First-principles data

zinc selenide (P6_222) by HSE06+D3 => maximum phonon frequency ω_max at Γ (HSE06, no NAC) 249 cm⁻¹, Raman scattering efficiency of the strongest peak above 50 cm⁻¹ (HSE06) 363.9 10⁻⁹ per cm and steradian, fraction of the total integrated Raman intensity in the strongest peak (HSE06) 44 %, HSE06 Raman efficiency summed over all non-longitudinal modes above 50 cm⁻¹ 832.0 10⁻⁹ per cm and steradian [observed: ZnSe (zinc blende, F-43m): highest zone-centre phonon = 205 cm⁻¹ (powder, 300 K, Raman scattering)]
GeTe2 (I-42d) by a photodiode's simulation (drift-diffusion, with HSE06's gap and carriers and r²SCAN+rVV10's spectrum) => product of 3 dB bandwidth and QE 0.00 GHz, photodiode quantum efficiency (QE) at 980 nm 0.00 %
WLaSrKO6 (P4_2/nnm) by HSE06 => theoretical minimum vertical gap between the valence and conduction bands 4.03 eV
OsLa3Si2 (Pnma) by PBEsol => ω_log 10.7 meV, intrinsic London penetration depth 131 nm, superconducting coherence length in the clean limit 17 nm, superconducting gap anisotropy on the Fermi surface 33 %, λ⟨ω²⟩ 231 meV²